Crystal & Space group & System & experimental value & Functional & Remark & Result \\
\hline
iron platinum germanide (Fe$_6$PtGe) & P4/mmm & - & - & SevenNet-l3i5 (machine-learned potential) & doubtful: it relaxed to a cell whose proportions differ from the given one's by over 8% & elastic constant C44 46.61 GPa \\
TaMoSeTe$_3$ & - & isolated sheet & - & DFT (LDA) & - & density of states within about 0.2 eV of the Fermi level 0.650 states/eV per atom \\
Al-Co-Cu compound Al$_2$CoCu & P4/mmm & - & - & DFT-PBEsol & - & volume 12 Å³/atom \\
lanthanum titanium iron oxide (La$_2$TiFeO$_6$) & R$\bar{3}$ & (0001)-plane biaxial strain: +2% & - & DFT-PBEsol & - & density of states within about 0.2 eV of the Fermi level 0.282 states/eV per atom; spin polarisation near the Fermi level -100 %; largest spin moment on one atom 3.532 μB; energy relative to the unstrained cell 7.826 meV/atom; mean in-plane stress, positive in tension 5.690 GPa \\
lanthanum tantalate & I$\bar{4}$m2 & under uniaxial strain of +1% in the [110] direction & - & GW (G0W0@PBE) & - & calculated smallest direct gap 4.360 eV \\
rock-salt aluminium phosphide & Fm$\bar{3}$m & - & - & DFT-r2SCAN & - & density of states within about 0.2 eV of the Fermi level 0.285 states/eV per atom; mean Fermi velocity 6.444 10⁵ m/s; energy relative to the wurtzite structure 368.2 meV/atom \\
B2 TiCu & - & initially CsCl-type & TiCu (P4/nmm): formation enthalpy -19.2 kJ/mol (powder, high-temperature calorimetry) & SevenNet-0 (machine-learned potential) & - & formation energy -0.1 eV/atom \\
Mg$_2$Zn$_2$OF$_6$ & Pmmn & - & - & SevenNet-l3i5 (machine-learned potential) & - & lowest optical phonon at the zone centre (negative if imaginary) -62.36 cm⁻¹ \\